DFT results

* beta-SnTe, uniaxial strain ∥ [001]: -1.5%: DFT-LDA E(ε) − E(0) 3.420 meV atom⁻¹, longitudinal stress in uniaxial tension (+) or compression (−) -2.479 GPa
* C5 Si4 Ta1 (No. 156): SCAN density of states N(E) averaged over approximately EF ± 0.2 eV 0.262 states/eV per atom
* LaCu2Zn3 (P6/mmm): r2SCAN meta-GGA density of states N(E) averaged over approximately EF ± 0.2 eV 0.482 states/eV per atom, direction-averaged Drude plasma frequency 5.152 eV, intraband plasma energy for polarisation parallel to the basal plane 4.969 eV, ωp ∥ c 5.501 eV, direction-averaged ρλ 11.99 10⁻¹⁶ Ω m², basal-plane resistivity scaling figure of merit (ρ0λ) 12.48 10⁻¹⁶ Ω m²
* O8 Si1 Sn6 (No. 216): DFT (PBEsol) cell volume per atom 18 A^3/atom [expt.: O8 Si1 Sn6 (P63mc): volume 18.77 Å³/atom (diffraction)]
* In1 N3 Sc2 (No. 47): DFT (PBEsol) cell volume per atom 12 A^3/atom
* C2 Co1 Lu1 (No. 38), +0.75% [001]/[010] shear strain: r2SCAN meta-GGA (remark: doubtful: the differences between the cells may be largely numerical noise or rounding; without LO-TO splitting) maximum zone-center phonon frequency (no LO-TO splitting) 1331 cm-1
* Pb5 S4 Se2 Sn1 (No. 164), -1.2% isotropic strain within the (11-20) plane: HSE06 hybrid DFT calculated electronic band gap 0.4 eV
* Au1 Ca1 Sr2 (No. 99): HISS (remark: doubtful) ⟨vF⟩ 3.424 10⁵ m/s
* Ca1 La1 N1 O1 (No. 160), at the lattice parameters of SrLaNO: DD-RSH-CAM calculated electronic band gap 3.7 eV
* Ba2Lu2O5 (P4/mmm), at 12 GPa: DSH+SOC calculated electronic band gap 4.7 eV
* Al1 Ga2 In1 Se3 Te1 (No. 8), +0.8% isotropic strain within the (100) plane: B1WC calculated lowest direct band-gap energy E_dir 1.287 eV
* Al3 Co1 Ru2 (No. 65): DFT (PBEsol) lowest optical phonon frequency at Γ (imaginary shown as negative) 116.9 cm-1